DFT-PBEsol gives SrAuO2 (space group C2/m) a volume of 15.6 Å3/atom. DFT (r2SCAN) predicts that ZnBaTe₂O₇ (space group Ama2, no. 40) has a volume of 14.3 Å3/atom. Experimentally, ZnBaTe2O7 (Ama2) has a volume of 14.12 Å³/atom (296 K, diffraction). PET-OMat-S (machine-learned potential) gives Al₅P₃As₂ (space group R3m, no. 160) (+1.2% biaxial strain in the (0001) plane) a volume of 22.3 Å3/atom. r2SCAN+rVV10 predicts that WTe₃Se₈ (space group R3̄m, no. 166) (at 1 GPa) has a volume of 26.3 Å3/atom. DFT-PBEsol gives gallium aluminum nitride (GaAl₂N₃) (space group P3m1, no. 156) (at 3 GPa) a volume of 10.6 Å3/atom. hybrid DFT (HSE06) predicts that TlMgO₆Cl (space group P312, no. 149) has a volume of 10.7 Å3/atom. hybrid DFT (HSE06) gives Ba2SrCaS4 (space group Cmmm) a volume of 29.4 Å3/atom. r2SCAN+D3(BJ) predicts that hafnium tin sulfide (HfSnS₄) (space group P3m1, no. 156) (+3% uniaxial strain along [1-100]) has a volume of 23.2 Å3/atom.